Simulation summary

HSE06@PBE predicts that ordered In0.8Ga0.2P0.8As0.2 in Cm (biaxially strained by +2% in the (001) plane, cell otherwise fixed) (remark: doubtful: the k-mesh, or the interpolation on it, may be too coarse) has a theoretical direct band gap of 0.968 eV.
HSE06@PBE predicts that Cd3Mg3SeTe5 in P3m1 has a theoretical direct band gap of 1.845 eV.
LDA predicts that elpasolite YLiCs2Cl6 in Fm-3m (uniaxial [110] strain of +2%) has a theoretical direct band gap of 4.699 eV. In the lab, unstrained YLiCs2Cl6 (Fm-3m) shows a band gap of 7.5 eV (estimate from optical spectroscopy).
GGA-PBEsol predicts that Se in P3121 has a theoretical direct band gap of 0.413 eV. Experiment gives Se (P3121) a smallest direct gap of 1.95 eV (at an unstated temperature).
GGA-PBE gives GaBO2Se in Cc (in the GaBO2Te lattice) a theoretical direct band gap of 1.414 eV.
GW (G0W0 from PBE) predicts that rutile TiO2 in P42/mnm has a theoretical direct band gap of 3.170 eV. Measurements on it find a smallest direct gap of 3.2 eV (rutile).
PBEsol+D3(BJ) predicts that ordered CdS0.5Te0.5 in P63mc (remark: doubtful: the gap is so narrow that the bands may be crossed or inverted) has a theoretical direct band gap of 0.110 eV.
GGA-PBEsol gives ordered Mg0.5Zn0.5SiO3 in Cm (+0.5% equibiaxial strain in (100)) a theoretical direct band gap of 3.390 eV.
GGA-PBEsol predicts that rock-salt GeTe has a theoretical direct band gap of 0.188 eV.
r2SCAN+D3(BJ) predicts that zinc-blende AlP (uniaxial [110] strain of -1.5%) has a theoretical direct band gap of 3.952 eV. In the lab, unstrained AlP (F-43m) shows a smallest direct gap of 3.62 eV.
PBE0@PBE predicts that Ge2Sb2S2Te3 in Cm (at p = 4 GPa) (remark: doubtful: the step to a band edge, which was taken from another method's bands, may not hold here) has a theoretical direct band gap of 1.068 eV.
GGA-PBE predicts that SnHf2O6 in P-3m1 has a theoretical direct band gap of 3.190 eV.